Computed values

Task: estimate the r2SCAN result for LiFeP (P4/nmm) (-1.5% uniaxial strain along [001]).
Answer: a 3.682 angstrom, c 5.755 angstrom, D_calc 3.991 g/cm3, mean nearest-neighbour distance 2.318 angstrom, shortest bond length from Li to its first coordination sphere 2.583 angstrom and d_max from Li to its first coordination shell 2.728 angstrom
As measured, unstrained LiFeP (tetragonal 111-type, P4/nmm) has a = 3.698 Å (300 K, powder XRD).

Task: estimate the r2SCAN result for chalcopyrite CdGeAs2 (#122).
Answer: a 5.984 angstrom, c 11.31 angstrom, D_calc 5.494 g/cm3 and mean nearest-neighbour distance 2.498 angstrom
Measurements on it find a = 5.943, c = 11.217 Å (chalcopyrite, 298 K) and a density of 5.6 g/cm³ (chalcopyrite, 298 K, crystalline).

Task: estimate the PBEsol result for rhombohedral InAl3O6 (#155) (+1% biaxial strain in the (0001) plane).
Answer: a 5.009 angstrom, c 26.63 angstrom, D_calc 5.024 g/cm3, mean nearest-neighbour distance 1.906 angstrom, shortest bond length from In to its first coordination sphere 2.089 angstrom and d_max from In to its first coordination shell 2.248 angstrom

Q: What does PBEsol give for orthorhombic GeSb2SeTe3 (#44)?
A: The a is 5.891 angstrom, the lattice parameter b is 5.997 angstrom, the c is 11.91 angstrom, the D_calc is 6.138 g/cm3 and the mean nearest-neighbour distance is 2.780 angstrom.

Q: What does PBE+D3(BJ) give for tetragonal Bi2Pd?
A: The a is 3.374 angstrom, the c is 12.68 angstrom, the D_calc is 12.07 g/cm3, the mean nearest-neighbour distance is 2.967 angstrom, the shortest bond length from Pd to its first coordination sphere is 2.967 angstrom and the d_max from Pd to its first coordination shell is 2.967 angstrom.
Experimentally, it has a = 3.369, c = 12.98 Å (tetragonal beta phase, single crystal, X-ray diffraction) and a density of 11.87 g/cm³ (β, X-ray density).

Q: What does PBEsol give for tetragonal Co3Cu (#139)?
A: The a is 3.505 angstrom, the c is 6.991 angstrom, the D_calc is 9.296 g/cm3, the mean nearest-neighbour distance is 2.475 angstrom, the shortest bond length from Co to its first coordination sphere is 2.475 angstrom and the d_max from Co to its first coordination shell is 2.478 angstrom.

Q: What does PBEsol give for monoclinic W3MoSi8 (#12)?
A: The a is 9.036 angstrom, the lattice parameter b is 9.055 angstrom, the c is 4.518 angstrom, the D_calc is 9.035 g/cm3, the mean nearest-neighbour distance is 2.593 angstrom and the cell angle beta (conventional cell) is 119.9 °.

Task: estimate the PBEsol result for Pt4GeSn (P-6m2).
Answer: a 4.450 angstrom, c 5.609 angstrom, D_calc 16.77 g/cm3 and mean nearest-neighbour distance 2.638 angstrom

Task: estimate the PBE+U result for monoclinic NiTi2As2O10 (#14).
Answer: a 7.616 angstrom, lattice parameter b 7.656 angstrom, c 7.579 angstrom and cell angle beta (conventional cell) 118.5 °

Q: What does r2SCAN give for monoclinic TaNb2N3 (#12)?
A: The a is 13.73 angstrom, the lattice parameter b is 3.094 angstrom, the c is 6.222 angstrom, the D_calc is 10.47 g/cm3, the mean nearest-neighbour distance is 2.155 angstrom and the cell angle beta (conventional cell) is 101.0 °.

Task: estimate the PBEsol result for La3Ga2Al2Cl (Cm).
Answer: a 11.31 angstrom, lattice parameter b 11.54 angstrom, c 8.071 angstrom, D_calc 5.690 g/cm3, mean nearest-neighbour distance 2.773 angstrom and cell angle beta (conventional cell) 134.3 °

Task: estimate the PBEsol result for hexagonal Li2InSn (#194) (at 2 GPa).
Answer: a 4.862 angstrom, c 8.443 angstrom, D_calc 4.754 g/cm3, mean nearest-neighbour distance 2.798 angstrom and average distance from the Sn site to its 3 nearest neighbors 2.807 angstrom

Task: estimate the PBE+D3(BJ) result for BeGeS3 (R3m).
Answer: a 3.422 angstrom, c 27.47 angstrom, D_calc 3.179 g/cm3, mean nearest-neighbour distance 2.241 angstrom, shortest bond length from S to its first coordination sphere 1.976 angstrom and d_max from S to its first coordination shell 2.418 angstrom

Task: estimate the PBE result for monoclinic TiNbGe2Si2 (#5).
Answer: a 4.929 angstrom, lattice parameter b 8.536 angstrom, c 5.027 angstrom, D_calc 6.162 g/cm3, mean nearest-neighbour distance 2.600 angstrom and cell angle beta (conventional cell) 119.3 °

Q: What does PBE give for GaAl2N3 (P3m1) (-2% biaxial strain in the (0001) plane)?
A: The a is 3.095 angstrom, the c is 15.44 angstrom, the D_calc is 4.296 g/cm3, the mean nearest-neighbour distance is 1.899 angstrom, the shortest bond length from Ga to its first coordination sphere is 1.919 angstrom and the d_max from Ga to its first coordination shell is 1.979 angstrom.

Task: estimate the r2SCAN result for Ti2Nb3Mo3 (Pmm2) (+2.4% biaxial strain in the (010) plane).
Answer: a 4.548 angstrom, lattice parameter b 4.501 angstrom, c 6.605 angstrom, D_calc 8.135 g/cm3, mean nearest-neighbour distance 2.770 angstrom and shortest bond length from Nb to its first coordination sphere 2.742 angstrom

Q: What does PBE give for rhombohedral GaAlNP (#160) (at 2 GPa)?
A: The a is 3.523 angstrom, the c is 17.46 angstrom, the D_calc is 3.760 g/cm3, the mean nearest-neighbour distance is 2.039 angstrom, the shortest bond length from Ga to its first coordination sphere is 2.117 angstrom and the d_max from Ga to its first coordination shell is 2.340 angstrom.

Task: estimate the PBEsol result for rhombohedral ZnMn3O7 (#148) (-2% biaxial strain in the (0001) plane).
Answer: a 7.357 angstrom, c 14.61 angstrom, D_calc 4.977 g/cm3, mean nearest-neighbour distance 1.860 angstrom, shortest bond length from O to its first coordination sphere 1.832 angstrom and d_max from O to its first coordination shell 1.946 angstrom
As measured, unstrained ZnMn3O7 (R-3) has a = 7.55, c = 14.22 Å (X-ray diffraction).

Q: What does PBEsol give for tetragonal Ga2S2Te (#109)?
A: The a is 7.056 angstrom, the c is 10.09 angstrom, the D_calc is 4.381 g/cm3, the mean nearest-neighbour distance is 2.344 angstrom, the shortest bond length from Ga to its first coordination sphere is 2.289 angstrom and the d_max from Ga to its first coordination shell is 2.561 angstrom.

Task: estimate the PBEsol result for tetragonal ZrO2.
Answer: a 3.576 angstrom, c 5.165 angstrom, D_calc 6.195 g/cm3 and mean nearest-neighbour distance 2.068 angstrom
When it is measured, a = 3.599, c = 5.159 Å (powder X-ray diffraction) and the density is 6.1 g/cm³ (tetragonal, high-temperature form).

Q: What does PBEsol give for trigonal CoZn5O6 (#156)?
A: The a is 3.223 angstrom, the c is 15.70 angstrom, the D_calc is 5.668 g/cm3 and the mean nearest-neighbour distance is 1.965 angstrom.

Q: What does PBEsol give for monoclinic NbVO5 (#8) (at 8 GPa)?
A: The a is 12.16 angstrom, the lattice parameter b is 3.649 angstrom, the c is 3.877 angstrom, the D_calc is 4.320 g/cm3, the mean nearest-neighbour distance is 1.761 angstrom and the shortest bond length from O to its first coordination sphere is 1.605 angstrom.

Task: estimate the PBEsol result for monoclinic LiSbS2 (#15) (-0.5% biaxial strain in the (100) plane).
Answer: a 7.592 angstrom, lattice parameter b 7.558 angstrom, c 6.616 angstrom, D_calc 4.095 g/cm3, mean nearest-neighbour distance 2.640 angstrom and shortest bond length from Li to its first coordination sphere 2.670 angstrom
In experiments on LiSbS2 (C2/c), a = 8.021, b = 7.924, c = 6.699 Å (293 K, powder X-ray diffraction, on the paper's own axes).

Q: What does rev-vdW-DF2 give for Fe2SSe (P4mm)?
A: The a is 3.615 angstrom, the c is 5.205 angstrom, the D_calc is 5.436 g/cm3 and the mean nearest-neighbour distance is 2.194 angstrom.

Q: What does PBE+D3(BJ) give for trigonal NbWS2Se2 (#156)?
A: The a is 3.286 angstrom, the c is 12.31 angstrom, the D_calc is 7.197 g/cm3, the mean nearest-neighbour distance is 2.479 angstrom, the shortest bond length from Se to its first coordination sphere is 2.546 angstrom and the d_max from Se to its first coordination shell is 2.582 angstrom.

Q: What does PBEsol give for tetragonal CaTi2Pb2 (#129)?
A: The a is 4.438 angstrom, the c is 12.78 angstrom, the D_calc is 7.261 g/cm3 and the mean nearest-neighbour distance is 2.910 angstrom.

Q: What does PBE give for rhombohedral TaWMoP3 (#146)?
A: The a is 5.667 angstrom, the c is 9.725 angstrom, the D_calc is 10.20 g/cm3 and the mean nearest-neighbour distance is 2.481 angstrom.

Task: estimate the PBEsol result for monoclinic NiCu5 (#12).
Answer: a 4.338 angstrom, lattice parameter b 7.527 angstrom, c 4.333 angstrom, D_calc 9.350 g/cm3, mean nearest-neighbour distance 2.497 angstrom and cell angle beta (conventional cell) 109.1 °

Task: estimate the PBEsol result for tetragonal Ti2Fe4SnC (#123).
Answer: a 3.977 angstrom, c 5.785 angstrom, D_calc 8.162 g/cm3 and mean nearest-neighbour distance 2.419 angstrom

Q: What does PBEsol give for rhombohedral InAlSb2 (#160) (at 8 GPa)?
A: The a is 4.300 angstrom, the c is 21.07 angstrom, the D_calc is 5.690 g/cm3, the mean nearest-neighbour distance is 2.598 angstrom and the average distance from the Sb site to its 4 nearest neighbors is 2.635 angstrom.

Q: What does PBEsol give for tetragonal CdZnTe2 (#115) (+1.2% biaxial strain in the (110) plane)?
A: The a is 4.419 angstrom, the c is 6.390 angstrom, the D_calc is 5.765 g/cm3, the mean nearest-neighbour distance is 2.691 angstrom, the shortest bond length from Cd to its first coordination sphere is 2.802 angstrom and the d_max from Cd to its first coordination shell is 2.802 angstrom.

Task: estimate the PBE result for trigonal Te (#152) (+2% biaxial strain in the (0001) plane).
Answer: a 4.607 angstrom, c 5.883 angstrom, D_calc 5.879 g/cm3, mean nearest-neighbour distance 2.877 angstrom, shortest bond length from Te to its first coordination sphere 2.877 angstrom and d_max from Te to its first coordination shell 2.877 angstrom
As measured, unstrained Te (hexagonal (A8), P3121) has a = 4.457, c = 5.929 Å (293 K). As measured, unstrained Te (hexagonal (trigonal symmetry), P3121) has a density of 6.24 g/cm³ (298 K).